First-principles data

Task: estimate the r2SCAN result for ordered Sn0.5Ge0.5Te (010) (Cm) (t_film = 12.9 Å).
Answer: CBM depth below vacuum 4.0 eV

Task: estimate the PBE result for a F dopant on an O site (next to 2 Fe) in Ba2 Fe1 Nb1 O6 (P4/mmm) (with 16.7% fluorine) (remark: not the ground state).
Answer: N(E) within ~0.4 eV of EF 0.298 states/eV per atom, electron spin polarization in an energy window around EF -58.28 %, total magnetization of the cell 3.928 Bohr magnetons and highest spin moment of any atom 3.439 Bohr magnetons

Q: What does PBE give for neutral antisite Al on the In sublattice in ordered In0.5Al0.5As0.5Sb0.5 (R3m) (28-atom supercell, elemental reference states)?
A: The ΔEf is -0.2 eV.

Task: estimate the PBE+D3(BJ) result for ordered Sn0.75Ge0.25 (11-20) (P3m1) (9.1-Å-thick slab passivated with hydrogen).
Answer: γ (relative to bulk and molecular H2) 0.550 J/m²

Q: What does LDA give for Cd3 S2 Se1 (11-20) (P3m1) (t_film = 4.3 Å) (remark: doubtful: it includes the strain energy of another functional's geometry)?
A: The surface formation energy is 0.4 J/m².

Task: estimate the PBEsol result for ordered In0.4Ga0.6As (C2).
Answer: unit-cell parameter a 13.00 Å, lattice parameter b 5.834 Å, c lattice constant 9.194 Å, calculated density 5.458 g cm⁻³, average distance from each atom to its closest neighbor 2.490 Å and β (conventional cell) 134.8 °

Q: What does PBE give for simple cubic Ge (111) (t_film = 6.2 Å) (remark: doubtful: this method may have relaxed the cell to another structure than the given one)?
A: The E_vac − EF is 4.4 eV.
Experiment gives Ge (Fd-3m) a work function of 4.8 eV (single crystal, (111) face, 300 K, cleaved surface, photoelectric).

Q: What does PBE give for C1 Ge2 Si3 (100) (Imm2) (t_film = 3.6 Å)?
A: The average distance from each atom to its closest neighbor is 1.999 Å, the vertical distance between the film's topmost and bottommost nuclei is 2.901 Å and the min. internuclear distance is 1.807 Å.

Task: estimate the PBEsol result for fcc Ni.
Answer: N(E) within ~0.4 eV of EF 1.522 states/eV per atom, electron spin polarization in an energy window around EF -66.33 %, highest spin moment of any atom 0.636 Bohr magnetons and directionally averaged resistivity–mean free path product 3.916 10⁻¹⁶ Ω m²
Measurements on Ni (Fm-3m) find an ordered moment of 0.6 μB (fcc, for Ni, 0 K, neutron diffraction). Measurements on Ni (Fm-3m) find a product of resistivity and mean free path of 18.3 10⁻¹⁶ Ω m² (film, 295 K, by Fuchs' model, Fuchs-Sondheimer fit of resistivity against thickness).

Q: What does RPBE give for Co2 Ni1 Si3 Ti3 (110) (Amm2) (t_film = 6.9 Å) (remark: doubtful: it includes the strain energy of another functional's geometry)?
A: The surface formation energy is 2.4 J/m².

Q: What does rev-vdW-DF2 give for a sheet of W2MoReS8 (Pm) (2 layers)?
A: The cleaving energy is 0.5 J/m².

Q: What does r2SCAN give for akimotoite (MgSiO3)?
A: The volume per atom is 9 Å³/atom.
In the lab, it shows a volume of 8.75 Å³/atom (diffraction).

Task: estimate the r2SCAN result for a N dopant on a C site (site 1 of 3) in C3 Ge2 Si3 Sn2 (P3m1) (1-in-9 replacement).
Answer: N(E) within ~0.4 eV of EF 0.127 states/eV per atom

Q: What does SevenNet-0 (machine-learned potential) give for ordered AlP0.5As0.5 (R3m)?
A: The E_f is -0.6 eV/atom.

Task: estimate the BKS (force field) result for the (001) surface of stishovite (SiO2) (P42/mnm) (5.4 Å film).
Answer: surface formation energy 2.9 J/m²
Measurements on SiO2 (amorphous) find a mean surface energy of 0.259 J/m² (296 K, surface enthalpy, dried precipitated silica gel, heat of solution calorimetry).

Task: estimate the PBE result for a neutral Ta-site vacancy in Si4 Ta1 Ti1 (F222) (36-atom simulation cell).
Answer: average displacement of first-nearest-neighbor atoms away from the defect site -0.076 Å and maximum host-atom displacement Δr_max 0.202 Å

Q: What does r2SCAN+rVV10 give for BiSb5Se3Te6 (P1)?
A: The unit-cell parameter a is 4.215 Å, the lattice parameter b is 11.17 Å and the c lattice constant is 11.30 Å.

Q: What does LDA give for Ba1 O3 Zr1 (Imma) (remark: doubtful: it includes the strain energy of another functional's geometry)?
A: The E_f is -3.7 eV/atom.
When Ba1 O3 Zr1 (Pm-3m) is measured, the formation enthalpy is -1779.5 kJ/mol (298 K).

Q: What does PBEsol give for ordered Cu2CdSnTe3.5S0.5 (Cm)?
A: The calculated density is 6.024 g cm⁻³, the average distance from each atom to its closest neighbor is 2.527 Å, the unit-cell parameter a is 12.07 Å, the lattice parameter b is 8.652 Å, the c lattice constant is 8.665 Å and the β (conventional cell) is 90.33 °.

Task: estimate the PBE result for cubic BSb.
Answer: volume per atom 18 Å³/atom

Task: estimate the PBE+D3 result for ordered ZnSn0.5Ge0.5N2 (Pc).
Answer: directional harmonic mean hole mass ⟨1/mh*⟩⁻¹ 0.389 m_0

Task: estimate the MS2 result for Ag1 Cu1 Pd1 Sn1 (100) (Pmn21) (t_film = 9.0 Å).
Answer: E_vac − EF 4.6 eV

Task: estimate the PBE result for Co (Im-3m).
Answer: N(E) within ~0.4 eV of EF 1.440 states/eV per atom, electron spin polarization in an energy window around EF -79.32 % and highest spin moment of any atom 1.762 Bohr magnetons
As measured, Co (Im-3m) has an ordered moment of 1.7 μB (film, for Co).

Q: What does PBEsol give for a neutral Si-site vacancy in willemite-II Si3N4 (Si-rich case, periodic cell with 28 atoms)?
A: The ΔEf is 10.8 eV.